r2SCAN meta-GGA run on CrVSiO4F (C2/c) finished: cell volume per atom = 11.6 Å³/atom
r2SCAN meta-GGA run on monoclinic Sc10Ti13N27 (C2/m) finished: cell volume per atom = 10.9 Å³/atom
r2SCAN meta-GGA run on monoclinic Cd2BeO3 (C2/c) finished: cell volume per atom = 12.6 Å³/atom
r2SCAN+rVV10 run on tetragonal SrAu2O4 (I41/a) finished: cell volume per atom = 13.8 Å³/atom [experimental value: volume = 13.88 Å³/atom (diffraction)]
HSE06 hybrid DFT run on CaFe2O4 (P21) finished: cell volume per atom = 14.2 Å³/atom
HSE06 hybrid DFT run on Ca4NiO5 (Pmc21) finished: cell volume per atom = 12.8 Å³/atom
r2SCAN meta-GGA run on V3MnFe2 (P-3m1) finished: cell volume per atom = 13.1 Å³/atom
r2SCAN+U+rVV10 run on rhombohedral FeTaNb2O6F6 (R-3) finished: cell volume per atom = 13.6 Å³/atom